Ba2CoCl6 (P21/c): calculated and measured properties

Volume: expt.: 26.37 Å³/atom (diffraction) | calculated: r2SCAN+U+rVV10 25.9 Å³/atom